DFT results

Substitutional Se on the W site (Se_W) in scheelite CaWO4 (25% Se doping) was studied in WC, where its theoretical largest E_g near the Fermi energy equals 4.325 eV and its theoretical HOMO-LUMO gap equals 4.325 eV. Ga6AlN7 (space group #160) was studied in optB86b-vdW, where its theoretical largest E_g near the Fermi energy equals 1.978 eV and its theoretical HOMO-LUMO gap equals 1.978 eV. Substitutional Hf on the In site (Hf_In) (site 1 of 2) in In2GaAl3P6 (space group #156) (substitution level 1/6) was studied in B3PW91 (remark: doubtful: the run may have ended in a false, metastable or unconverged electronic or spin state), where its theoretical largest E_g near the Fermi energy equals 1.076 eV, its net spin magnetization integrated over the cell equals 1 μ_B and its max. atomic spin moment m_s equals 0.307 μ_B. Substitutional Fe on the Al site (Fe_Al) in 2H-CuAlO2 (substitution level 1/8) was studied in DD-RSH-CAM (remark: doubtful), where its theoretical largest E_g near the Fermi energy equals 4.240 eV. YCoF5 (space group C2/c) was studied in DFT-HSE06, where its theoretical largest E_g near the Fermi energy equals 5.027 eV, its theoretical HOMO-LUMO gap equals 5.027 eV and its max. atomic spin moment m_s equals 2.726 μ_B. Sn substituting for In (site 1 of 3) in ScIn3GaN5 (space group R3m) (1 in 9) was studied in DFT-HSE06, where its theoretical largest E_g near the Fermi energy equals 0.993 eV and its theoretical HOMO-LUMO gap equals 0.000 eV. Within HSE06@PBE, Zn6SSe2Te3 (space group #6) is found to have a theoretical largest E_g near the Fermi energy of 1.860 eV and a theoretical HOMO-LUMO gap of 1.860 eV. A neutral In monovacancy (V_In) in Li2InGaSe4 (space group #82) (simulation box of 40 atoms) was studied in DFT-PBEsol (remark: doubtful), where its theoretical largest E_g near the Fermi energy equals 0.705 eV. Substitutional Sb on the Se site (Sb_Se) (site 1 of 2) in Cd5SSe2Te2 (space group #8) (substitution level 1/6) was studied in TASK, where its theoretical largest E_g near the Fermi energy equals 1.666 eV and its theoretical HOMO-LUMO gap equals 0.000 eV. Cu4TiTe4 (space group I-42m) was studied in DFT-HSE06, where its theoretical largest E_g near the Fermi energy equals 1.619 eV and its theoretical HOMO-LUMO gap equals 1.619 eV. Within DFT-HSE06, Cl substituting for F (next to 1 Mg and 2 Mn) in MgMnF4 (space group P21/c) (1 in 24) is found to have a theoretical largest E_g near the Fermi energy of 5.389 eV, a theoretical HOMO-LUMO gap of 5.389 eV, a net spin magnetization integrated over the cell of 0.000 μ_B and a max. atomic spin moment m_s of 4.478 μ_B. Re substituting for Bi in skippenite (Bi2Se2Te) (space group R-3m) (1 in 14) was studied in OFR2 (remark: doubtful), where its theoretical largest E_g near the Fermi energy equals 0.220 eV. As measured, undoped Bi2Se2Te (alloy, R-3m) has a band gap of 0.25 eV (ARPES at 10-80 K). Within DFT-PBEsol, substitutional Pb on the Sn site (Pb_Sn) (5-fold site) in Sr4Sn4O11 (space group #6) (12.5% Pb doping) is found to have a theoretical largest E_g near the Fermi energy of 0.843 eV and a theoretical HOMO-LUMO gap of 0.843 eV. Neutral antisite Pt on the Se sublattice (Pt_Se) in HfPtS2Se2 (space group #164) (simulation box of 24 atoms) was studied in GW (G₀W₀@HSE06), where its theoretical largest E_g near the Fermi energy equals 1.054 eV and its theoretical HOMO-LUMO gap equals 1.054 eV. Within DFT (LDA), As substituting for O (next to 4 La) in La2NbO5 (space group I4/m) (1 in 20) is found to have a theoretical largest E_g near the Fermi energy of 0.297 eV and a theoretical HOMO-LUMO gap of 0.000 eV. Within OFR2, substitutional S on the F site (S_F) (site 1 of 3) in BaBOF3 (space group #14) (substitution level 1/24) is found to have a theoretical largest E_g near the Fermi energy of 4.571 eV and a theoretical HOMO-LUMO gap of 0.853 eV. Substitutional S on the As site (S_As) in K2Ca2PAs (space group #99) (substitution level 1/4) was studied in DFT-HSE06, where its theoretical largest E_g near the Fermi energy equals 1.866 eV and its theoretical HOMO-LUMO gap equals 0.000 eV. A neutral C vacancy (site 6 of 6) in C6NH6Br3 (space group P21/m) (32-atom cell) was studied in HSE06@PBE, where its theoretical largest E_g near the Fermi energy equals 2.449 eV and its theoretical HOMO-LUMO gap equals 1.547 eV. Within PBE0, substitutional As on the In site (As_In) in delafossite AgInO2 (space group #166) (substitution level 1/7) is found to have a theoretical largest E_g near the Fermi energy of 2.420 eV and a theoretical HOMO-LUMO gap of 2.420 eV. As measured, undoped AgInO2 (α, delafossite, R-3m) has a band gap of 1.9 eV. Ga6PAs5 (space group Pmm2) was studied in evGW@r2SCAN, where its theoretical largest E_g near the Fermi energy equals 1.843 eV and its theoretical HOMO-LUMO gap equals 1.843 eV. Within HISS, substitutional Mo on the As site (Mo_As) in CoAsO4 (space group #74) (substitution level 1/4) is found to have a theoretical largest E_g near the Fermi energy of 3.438 eV, a theoretical HOMO-LUMO gap of 3.438 eV, a net spin magnetization integrated over the cell of 1 μ_B and a max. atomic spin moment m_s of 0.613 μ_B. Within TASK, a neutral Rb monovacancy (V_Rb) in RbKMnF6 (space group #216) (simulation box of 36 atoms) is found to have a theoretical largest E_g near the Fermi energy of 3.245 eV and a theoretical HOMO-LUMO gap of 0.000 eV. A neutral Ca monovacancy (V_Ca) in RbCaCl3 (space group #161) (simulation box of 40 atoms) was studied in DFT-HSE06, where its theoretical largest E_g near the Fermi energy equals 6.044 eV, its theoretical HOMO-LUMO gap equals 0.000 eV, its net spin magnetization integrated over the cell equals 2 μ_B and its max. atomic spin moment m_s equals 0.274 μ_B. Within DFT-HSE06, substitutional Ga on the Zn site (Ga_Zn) (site 4 of 6) in MgZn3S2Se2 (space group #156) (substitution level 1/18) is found to have a theoretical largest E_g near the Fermi energy of 2.045 eV and a theoretical HOMO-LUMO gap of 0.000 eV.